First-principles data

rock-salt ZrN (001) (space group #225), 6.8 Å slab | GGA-PBEsol | work function φ 2.2 eV [measured: ZrN (Fm-3m): work function = 3.9 eV]
bcc Fe (space group Im-3m), (111) surface, 10.5 Å film | GGA-PBEsol | work function φ 4.1 eV [measured: work function = 4.81 eV (bcc, single crystal, (111) face, photoemission)]
FeSe (iron selenide), two-dimensional crystal | GGA-PBEsol (remark: doubtful) | work function φ 4.4 eV
InBi (space group P4/nmm), (100) surface, 14.7 Å film | GGA-PBEsol | work function φ 4.1 eV
SrAg2, (110) film, about 8 Å thick, with Li for the outermost Ag | GGA-PBE | work function φ 2.7 eV
2H-TaS2, two-dimensional crystal, 2-layer stack | DFT-LDA | work function φ 6.2 eV [measured: TaS2 (P63/mmc): work function = 5.6 eV]
T′-La2CuO4 (100), 7.9 Å slab | r²SCAN | work function φ 4.6 eV
YAuSn intermetallic, thin (10-10)-oriented layer, roughly 8 angstroms thick | r²SCAN | work function φ 4.6 eV
Au2Cu intermetallic (space group #164), (0001) slab, 6.6 Å slab | GGA-PBE | work function φ 4.8 eV
Ti3Cu2Al intermetallic (space group #59), (010) slab, 4.2 Å slab | DFT-LDA | work function φ 4.2 eV
CoNiSi4 (cobalt nickel silicide) (space group #59), (100) slab, 3.8 Å slab | DFT-LDA | work function φ 4.8 eV
W2MoSi6 (space group C222), (001) surface, 6.6 Å film | HSE | work function φ 4.4 eV
HfTa2Ge6 (hafnium tantalum germanide) (space group #21), (001) slab, 6.8 Å slab | GGA-PBEsol | work function φ 4.4 eV
TaNbC2 (tantalum niobium carbide) (space group #166), (11-20) slab, 9.4 Å slab | GGA-PBEsol | work function φ 4.0 eV
AuGa intermetallic, thin (001)-oriented layer, roughly 13 Å in thickness, outermost Ga sites occupied by Zn | GGA-PBE | work function φ 4.2 eV
Ti2WSi6 (titanium tungsten silicide) (space group #12), (100) slab, 8.1 Å slab | GGA-PBEsol | work function φ 4.2 eV